Formula; Space group; lab value; Functional; Cell volume per atom [Å³/atom]
cubic ordered InSe0.75S0.25; #221; -; PBEsol; 24
Ta2VC3; Immm; -; LDA; 10
orthorhombic Li2CdGeO4; #20; Li2CdGeO4 (Pmn21): volume = 11.65 Å³/atom (diffraction); PBE+D3; 13
CdCl2-type cobalt(II) chloride; #166; volume = 21.09 Å³/atom (diffraction); r²SCAN+rVV10; 20
tetragonal sodium thiophosphate; #114; volume = 21.44 Å³/atom (300 K, diffraction); PBEsol; 21
rhombohedral ordered Ga0.5Al0.5As0.5Sb0.5; #160; -; LDA; 25
antimonselite (antimony triselenide); -; volume = 26.92 Å³/atom (diffraction); rVV10; 29
Cu; Fm-3m; volume = 11.60 Å³/atom (diffraction); PBE; 12
Sc2YAlSi4O14; C2; -; PBEsol; 11
tetragonal ordered Cd0.5Zn0.5O; #115; -; PBEsol; 14
In3BN4; P-43m; -; PET-OMAD-S (machine-learned potential); 12
monoclinic Co5Ni3Ge5Si3; #6; -; PBE; 13
TiWTa2Ge4Si4; C222; -; PBEsol; 15
RbTlBi2O4; C2; -; MACE-MPA-0 (machine-learned potential); 24
tetragonal bismuth oxyselenide; #139; volume = 18.49 Å³/atom (diffraction); LDA; 18
monoclinic Ga2AlP2As; #8; -; PBEsol; 21